{"formula": "Ag", "sg": "Fm-3m", "lab value": "C44 = 46.1 GPa (A1, single crystal, 298 K, adiabatic), Poisson's ratio = 0.367 (293 K, isotropic aggregate), longitudinal speed of sound = 3.7 km/s, transverse speed of sound = 1590 m/s (from measured elastic properties), Debye temperature = 220 K (approximate, rounded value)", "xc": "PBE+D3(BJ)", "C44 [GPa]": 53.04, "Hill-averaged Poisson ratio": 0.360, "polycrystalline longitudinal elastic wave velocity vl [km/s]": 3.857, "transverse elastic wave velocity in the polycrystal [km/s]": 1.804, "ΘD (elastic) [K]": 235.7}
{"formula": "TiNbMo2 intermetallic", "sg": "Fm-3m, cubic", "xc": "DFT (PBEsol)", "C44 [GPa]": 33.97, "Hill-averaged Poisson ratio": 0.394, "polycrystalline longitudinal elastic wave velocity vl [km/s]": 5.558, "transverse elastic wave velocity in the polycrystal [km/s]": 2.328, "ΘD (elastic) [K]": 312.6}
{"formula": "Hf2Ta2NbC5", "sg": "R-3m", "xc": "SevenNet-l3i5 (machine-learned potential)", "C44 [GPa]": 191.5}
{"formula": "titanium molybdenum aluminum carbide (TiMoAlC)", "sg": "P-6m2, hexagonal", "xc": "PET-OMAD-S (machine-learned potential)", "C44 [GPa]": 126.7, "Hill-averaged Poisson ratio": 0.221, "polycrystalline longitudinal elastic wave velocity vl [km/s]": 7.237, "transverse elastic wave velocity in the polycrystal [km/s]": 4.330, "ΘD (elastic) [K]": 604.1}
{"formula": "Be2HgSeTe2", "sg": "I-4m2, tetragonal", "xc": "PET-OMAD-S (machine-learned potential)", "C44 [GPa]": 35.11, "Hill-averaged Poisson ratio": 0.293, "polycrystalline longitudinal elastic wave velocity vl [km/s]": 3.813, "transverse elastic wave velocity in the polycrystal [km/s]": 2.062, "ΘD (elastic) [K]": 237.9}
{"formula": "MgS3Se3Zn5", "sg": "P3m1, trigonal", "xc": "SevenNet-0 (machine-learned potential)", "C44 [GPa]": 21.58}
{"formula": "C7Si6Sn", "sg": "R3m, rhombohedral", "xc": "PET-OMat-S (machine-learned potential)", "C44 [GPa]": 121.7, "Hill-averaged Poisson ratio": 0.184, "Vickers hardness (empirical model) [GPa]": 22.50, "polycrystalline longitudinal elastic wave velocity vl [km/s]": 9.926, "transverse elastic wave velocity in the polycrystal [km/s]": 6.176, "ΘD (elastic) [K]": 903.8}
{"formula": "tetragonal InTe", "sg": "I4/mcm", "lab value": "Debye temperature = 169 K (single crystal, calorimetric, T^3 term of the specific heat)", "xc": "DFT (PBE)", "remark": "doubtful", "C44 [GPa]": 12.12, "Hill-averaged Poisson ratio": 0.248, "polycrystalline longitudinal elastic wave velocity vl [km/s]": 2.434, "transverse elastic wave velocity in the polycrystal [km/s]": 1.410, "ΘD (elastic) [K]": 144.3}
{"formula": "scandium aluminum nitride (Sc2AlN3)", "sg": "I4/mmm, tetragonal", "xc": "PET-MAD-S 1.6 (machine-learned potential)", "C44 [GPa]": 197.7}
{"formula": "Ti3Si3N8", "sg": "P-6", "xc": "MACE-MPA-0 (machine-learned potential)", "C44 [GPa]": 42.74, "Hill-averaged Poisson ratio": 0.344, "polycrystalline longitudinal elastic wave velocity vl [km/s]": 7.332, "transverse elastic wave velocity in the polycrystal [km/s]": 3.572, "ΘD (elastic) [K]": 520.4}
{"formula": "In2CS", "sg": "P3m1", "xc": "MACE-MPA-0 (machine-learned potential)", "C44 [GPa]": 9.48, "Hill-averaged Poisson ratio": 0.308, "polycrystalline longitudinal elastic wave velocity vl [km/s]": 3.488, "transverse elastic wave velocity in the polycrystal [km/s]": 1.836, "ΘD (elastic) [K]": 221.6}
{"formula": "barium zirconium tin oxide (Ba2ZrSnO6)", "sg": "P4/mmm, tetragonal", "case": "on the lattice of Pb2ZrSnO6", "xc": "SevenNet-l3i5 (machine-learned potential)", "C44 [GPa]": 89.59}
{"formula": "B2NP", "sg": "P3m1, trigonal", "xc": "DFT (PBEsol)", "C44 [GPa]": 167.5, "Hill-averaged Poisson ratio": 0.166, "Vickers hardness (empirical model) [GPa]": 29.08, "polycrystalline longitudinal elastic wave velocity vl [km/s]": 12.30, "transverse elastic wave velocity in the polycrystal [km/s]": 7.781, "ΘD (elastic) [K]": 1240}
{"formula": "ScH2F", "sg": "P4/mmm", "xc": "PET-MAD-S 1.6 (machine-learned potential)", "C44 [GPa]": 15.66, "Hill-averaged Poisson ratio": 0.295, "polycrystalline longitudinal elastic wave velocity vl [km/s]": 7.229, "transverse elastic wave velocity in the polycrystal [km/s]": 3.899, "ΘD (elastic) [K]": 522.4}
{"formula": "beryllium zinc sulfide (BeZn4S5)", "sg": "I-4m2, tetragonal", "xc": "PET-OMAD-S (machine-learned potential)", "C44 [GPa]": 51.68, "Hill-averaged Poisson ratio": 0.292, "polycrystalline longitudinal elastic wave velocity vl [km/s]": 5.742, "transverse elastic wave velocity in the polycrystal [km/s]": 3.112, "ΘD (elastic) [K]": 393.5}
{"formula": "AsCu2F", "sg": "P-4m2, tetragonal", "xc": "revPBE", "C44 [GPa]": -0.65}